Computed values

B2 RhAl (Pm-3m, cubic) / PBEsol / calculated band gap: 0.00 eV
tetragonal SrAl4 (I4/mmm, tetragonal) / PBEsol / lowest optical phonon at the zone centre (negative if imaginary): 65.22 cm⁻¹
rock-salt ZrN (Fm-3m, cubic) / PBEsol / volume: 11.7 Å³/atom; vs lab value: volume 11.99 Å³/atom (diffraction)
rhombohedral Mg2GeSiO6 (R3, rhombohedral) / PBE0@PBE / calculated smallest direct gap: 7.563 eV
InGaAl2O6 (R3), +2% uniaxial strain along [0001] / r2SCAN / mean transverse strain: -0.402 %
monoclinic AgCrO2 (C2/m, monoclinic) / PBEsol / largest spin moment on one atom: 2.642 μB
β-quartz GeO2 (P6222) / LDA (remark: doubtful) / hole mass (harmonic mean over directions): 3.711 m_e
orthorhombic Al6PNAs4 (Pmm2, orthorhombic) / PET-OMat-S (machine-learned potential) (remark: without LO-TO splitting) / top optical phonon: 630 cm-1